Task: estimate the PET-MAD-S 1.6 (machine-learned potential) result for AlGaInSb$_{3}$ in Imm2 (ε_[001] = -1%, uniaxial).
Answer: V/N 31.0 Å3/atom

Q: What does DFT (PBE) give for C$_{2}$TiV in P4/mmm?
A: The V/N is 9.5 Å3/atom.

Q: What does DFT (PBEsol) give for EuTiO3 in Pm-3m?
A: The V/N is 11.7 Å3/atom.
Experimentally, it has a volume of 11.91 Å³/atom (diffraction).

Task: estimate the DFT (PBEsol) result for GaAl6As5Sb2 in R3m.
Answer: V/N 24.6 Å3/atom

Q: What does PET-MAD-S 1.6 (machine-learned potential) give for Ba2ZrTiO6 in P4mm (+3% biaxial strain in the (001) plane)?
A: The V/N is 14.5 Å3/atom.

Q: What does EAM (force field) give for Pt2CuAl in P4/mmm (-0.5% biaxial strain in the (100) plane)?
A: The V/N is 13.9 Å3/atom.

Q: What does DFT (PBEsol) give for NaCl-type LaN ((001) in-plane biaxial strain of +2%)?
A: The V/N is 18.6 Å3/atom.
Experiment gives unstrained LaN (Fm-3m) a volume of 18.62 Å³/atom (diffraction).

Task: estimate the rSCAN result for GePt$_{2}$Si in P4/mmm (at a pressure of 8 GPa).
Answer: V/N 14.7 Å3/atom

Q: What does DFT (r2SCAN) give for CdHgSe$_{3}$Zn in Imm2?
A: The V/N is 27.0 Å3/atom.

Q: What does DFT (PBEsol) give for SiGe in I-4m2?
A: The V/N is 16.6 Å3/atom.

Q: What does PET-OMat-S (machine-learned potential) give for O$_{5}$SnW in Pm ((001) in-plane biaxial strain of +1%)?
A: The V/N is 14.5 Å3/atom.

Task: estimate the DFT (PBE) result for 3C-SiC in F-43m (+0.75% uniaxial strain along [110]).
Answer: V/N 10.6 Å3/atom
Experimentally, unstrained SiC (F-43m) has a volume of 10.35 Å³/atom (diffraction).

Task: estimate the MACE-MPA-0 (machine-learned potential) result for CdMgO$_{6}$Sn$_{2}$ in R3 ((0001) in-plane biaxial strain of +3%).
Answer: V/N 13.0 Å3/atom

Q: What does DFT (LDA) give for Br$_{2}$ClCuLi$_{2}$ in P3m1?
A: The V/N is 17.5 Å3/atom.

Q: What does EAM (force field) give for FeNi$_{3}$Pt in I4mm ((001) in-plane biaxial strain of -2%)?
A: The V/N is 11.5 Å3/atom.

Task: estimate the vdW-DF-C09 result for AlCo$_{6}$Ir$_{2}$Ta$_{3}$ in Cm (at a pressure of 12 GPa).
Answer: V/N 12.5 Å3/atom

Task: estimate the Stillinger-Weber (force field) result for Hg$_{4}$S$_{3}$Se in P3m1.
Answer: V/N 25.8 Å3/atom

Task: estimate the DFT (LDA) result for GaInN$_{2}$ in P3m1.
Answer: V/N 13.2 Å3/atom

Q: What does DFT (PBE) give for Al$_{3}$Co$_{4}$Fe in P4/mmm ((100) in-plane biaxial strain of +3%)?
A: The V/N is 12.0 Å3/atom.

Task: estimate the WC result for Nb$_{3}$Sb$_{4}$Ta in Pmm2.
Answer: V/N 21.1 Å3/atom

Task: estimate the DFT (PBE) result for CaFeP in P-6m2.
Answer: V/N 18.4 Å3/atom

Q: What does LAK give for Mo$_{2}$NbTa in Pmmm?
A: The V/N is 17.5 Å3/atom.

Task: estimate the DFT (PBEsol) result for InN$_{2}$Sc in R$\bar{3}$m ((0001) in-plane biaxial strain of +2%).
Answer: V/N 12.2 Å3/atom

Task: estimate the DFT (PBEsol) result for Cu$_{2}$SSnTe$_{3}$Zn in P1.
Answer: V/N 25.6 Å3/atom

Task: estimate the DFT (LDA) result for Hg3Zn3SeTe5 in P3m1.
Answer: V/N 29.6 Å3/atom

Task: estimate the DFT (LDA) result for Cs$_{2}$F$_{6}$RbY in Fm$\bar{3}$m.
Answer: V/N 20.7 Å3/atom
Experiment gives it a volume of 22.29 Å³/atom (diffraction).

Task: estimate the DFT (r2SCAN) result for Al2NP in R3m.
Answer: V/N 15.0 Å3/atom

Task: estimate the MEAM (force field) result for dhcp Al in P63/mmc (at 6 GPa).
Answer: V/N 15.5 Å3/atom
In the lab, Al (Fm-3m) at ambient pressure shows a volume of 16.41 Å³/atom (diffraction).

Task: estimate the DFT (PBEsol) result for rutile-type O$_{2}$W.
Answer: V/N 10.9 Å3/atom
As measured, O2W (P21/c) has a volume of 11.09 Å³/atom (diffraction).

Task: estimate the optB88-vdW result for Cu$_{6}$GaPb in Pmm2 (ε_[100] = -1%, uniaxial).
Answer: V/N 14.4 Å3/atom

Task: estimate the SevenNet-l3i5 (machine-learned potential) result for Ge$_{3}$PdPt$_{3}$Si in Pm ((010) in-plane biaxial strain of -0.8%).
Answer: V/N 16.4 Å3/atom

Q: What does PET-OMat-S (machine-learned potential) give for CHf in P6$_{3}$/mmc?
A: The V/N is 14.9 Å3/atom.